Calculated properties

* Ti6O (space group P-31m): r²SCAN lattice parameter a 5.102 Å, c 4.728 Å, density 4.723 g/cm^3, mean nearest-neighbour (NN) spacing 2.088 Å; vs observed: a = 5.13, c = 4.74 Å (diffraction)